SrO2 (space group Immm), -2% strain applied along the [100] axis | DD-r2SCANH | computed electronic band gap: 5.89 eV
Pd2Cd5Ag (space group Cmmm) | HSE06 | computed electronic band gap: 0.00 eV
GaGe2Sb (space group I-42d), pressure: 1.5 GPa | PBEsol | computed electronic band gap: 0.00 eV
Mg2GaSi (space group Amm2), uniaxially strained by -2.25% along [100], zero transverse strain | LDA | computed electronic band gap: 0.00 eV
RbYO2 (space group P63/mmc), constrained to the CsYO2 lattice | TM | computed electronic band gap: 3.24 eV
Fr2MnI2Cl4 (space group I4/mmm), -0.5% biaxial strain in the (001) plane | HSEsol | computed electronic band gap: 0.82 eV
ZrCu2Ga2 (space group I4/mmm) | HSE06 | computed electronic band gap: 0.00 eV
Ca3SiO (space group Imma), +2% biaxial strain in the (001) plane, other dimensions held | HSE06 | computed electronic band gap: 0.62 eV [experiment: unstrained Ca3SiO (Imma): band gap = 0.87 eV (powder, diffuse reflectance)]
SrPb3Se4 (space group Cmmm) | mBJ | computed electronic band gap: 1.27 eV
MgCu2GeSe4 (space group I-42m) | evGW0@r2SCAN | computed electronic band gap: 0.93 eV
L12 TiIr3 (space group Pm-3m), -1% biaxial strain in the (111) plane | HSE06 | computed electronic band gap: 0.00 eV
antiperovskite Ca3SnO (space group Pm-3m) | HSE06 | computed electronic band gap: 0.44 eV
SrPdAg4 (space group F-43m) | PBEsol | computed electronic band gap: 0.00 eV
In2Au2Ag (space group P-3m1) | HSE06 | computed electronic band gap: 0.00 eV
CdZnTe2 (space group P3m1) | LDA | computed electronic band gap: 0.00 eV
RbIrSe2 (space group R3m), constrained to the KIrSe2 lattice | revPBE0 | computed electronic band gap: 2.75 eV